Computed values

HSE06+D3 predicts that TaNbI6Br2 (C2) (+0.75% uniaxial strain along [010]) has a maximum distance from I to its first-shell neighbors of 2.926 Å and an average strain perpendicular to the loading direction of -0.050 %.
PBEsol predicts that hexagonal ScKTe2 (P6_3/mmc) has a mean atomic volume of 31.4 A^3/atom.
r²SCAN predicts that cubic caesium hexafluoroiridate(IV) (Cs2IrF6) (Fm-3m) ((111) in-plane biaxial strain of +3%) has a net magnetic moment μ of 0.11 μB/atom.
HSE06 gives monoclinic Zn3Pb3S2Se4 (Cm) a calculated direct gap Eg,dir of 1.799 eV.
PBEsol predicts that tetragonal germanium(IV) selenide (GeSe2) (P4_12_12) (shear strain of +4.5% between the [100] and [001] directions) has an onset of the high-absorption region (α ≥ 10/μm) of 1.645 eV, a reflectance R at λ = 589 nm of 40.86 %, a refractive index at 589 nm of 3.768, a k at 589 nm of 1.659, a refractive index at 193 nm of 1.816 and a k at 193 nm of 2.008. Measurements on unstrained GeSe2 (phase not stated) find a refractive index of 2.83 (at 589 nm, middle principal value).
HSE06 predicts that inverse perovskite Ba3GeO (Pnma) has a calculated direct gap Eg,dir of 0.718 eV. Experiment gives it an optical gap of 0.58 eV (at an unstated temperature, by diffuse reflectance, on a polycrystal).
PBEsol gives monoclinic Ni2Co2Ti3ZrGe4 (Pm) (at a pressure of 1.5 GPa) a near-Fermi-level density of states (DOS, window half-width ≈ 0.4 eV) of 0.739 states/eV per atom.
r2SCAN+rVV10 predicts that orthorhombic TaSn2CrO8 (Immm) (remark: doubtful) has a reciprocal of the direction-averaged inverse hole effective mass of 3.403 m_e.
HSE06 predicts that rhombohedral Sn2TaS6 (R-3) (shear strain of +1.5% between the [11-20] and [0001] directions) has a near-Fermi-level density of states (DOS, window half-width ≈ 0.2 eV) of 0.190 states/eV per atom.
PBEsol gives cubic zinc nitride fluoride (Zn2NF) (Fd-3m) a calculated E_gap of 0.00 eV. As measured, Zn2NF (phase not stated) has a band gap of 2.8 eV.
HSE06 predicts that K5LiSbAs (R3m) has a calculated E_gap of 1.03 eV.
SevenNet-l3i5 (machine-learned potential) gives trigonal Sc6O (P-31m) an elastic stiffness coefficient c44 of 40.22 GPa, a VRH Poisson's ratio of 0.363, a polycrystalline longitudinal sound velocity of 7.589 km s⁻¹, a polycrystalline transverse sound velocity of 3.523 km s⁻¹ and an elastic-constant Debye temperature TD of 433.2 K.
r²SCAN predicts that rhombohedral Lu6MoO12 (R-3) (-1% uniaxial strain along [0001]) has a calculated direct gap Eg,dir of 2.263 eV.
r²SCAN predicts that cooperite (platinous sulfide) ((001) in-plane biaxial strain of +0.75%) has a strain along the (001) plane normal of -0.589 %.
MACE-MPA-0 (machine-learned potential) predicts that tetragonal AuRhMn2Sb2 (P-4m2) has a bulk modulus B0 of 95 GPa.
HSE06 predicts that HfZr2VN4 (Cm) (+1.5% uniaxial strain along [100]) has a calculated E_gap of 0.00 eV.